Simulation summary

Calculations on MoSeS in P-6m2 with PBE+D3(BJ) (remark: without LO-TO splitting) yield a highest zone-center phonon of 458 cm-1. As measured, MoSeS (P3m1) has a highest zone-centre phonon of 442 cm⁻¹ (film, 1 layer, 10 K, Raman).
With MACE-MPA-0 (machine-learned potential), we obtain for Au1 Cu1 Ni1 Sn1 in Pmn21 a shear modulus (Hill average) of 28.02 GPa, a Young's modulus (Hill average) of 78.05 GPa, a Poisson's ratio (Hill average) of 0.393, a longitudinal speed of sound in a polycrystal of 3.674 km/s, a transverse speed of sound in a polycrystal of 1.544 km/s and an elastic Debye temperature of 208.7 K.
Calculations on a 2D form of Ge1 I2 La1 Y1 (+0.75% in-plane biaxial strain) with LDA (VWN) yield an electron effective mass of 0.25 m_e.
With revPBE, we obtain for lanthanum orthoniobate in P-4m2 a hole mass (harmonic mean over directions) of 6.702 m_e.
Calculations on Au2 Co1 Ni1 Sn4 in P2/m ((100) plane strained biaxially by +3%) with r2SCAN yield a lattice constant a of 5.196 Å, a lattice constant b of 4.245 Å, a lattice constant c of 7.333 Å, a density of 10.13 g/cm³, a mean distance to the nearest neighbour of 2.626 Å and a shortest distance from Au to its first shell of neighbours of 2.598 Å.
With PBE, we obtain for Heusler LiAg2In in Fm-3m (under uniaxial strain of +2% in the [111] direction) a density of states within about 0.2 eV of the Fermi level of 0.290 states/eV per atom, a mean Fermi velocity of 12.01 10⁵ m/s, an energy relative to the unstrained cell of 2.055 meV/atom and a uniaxial stress, positive in tension of 1.869 GPa.
With PW91, we obtain for Cd2OS in P3m1 (+3.6% biaxial strain in the (0001) plane, other dimensions held) a theoretical band gap of 0.00 eV.
With r2SCAN, we obtain for ordered Sn0.5Si2.5C in Cm a volume of 16.3 Å³/atom.
Calculations on β-trisilicon tetranitride in P63/m (under uniaxial strain of +2.25% in the [0001] direction) with WC yield an energy relative to the unstrained cell of 7.775 meV/atom and a uniaxial stress, positive in tension of 10.36 GPa.
Calculations on PbSb in Fm-3m (on the lattice of PbBi) with PET-OMat-S (machine-learned potential) yield a longitudinal speed of sound in a polycrystal of 2.518 km/s, a transverse speed of sound in a polycrystal of 1.129 km/s and an elastic Debye temperature of 116.5 K.
Calculations on Hf1 Pt1 S4 in P2/m ((100) plane strained biaxially by -2.4%) with PBE0@PBE yield a theoretical smallest direct gap of 2.274 eV.
Calculations on ordered In0.5Al0.5Sb in P-4m2 ((110) plane strained biaxially by -1%) with revPBE yield an electron effective mass of 0.05 m_e.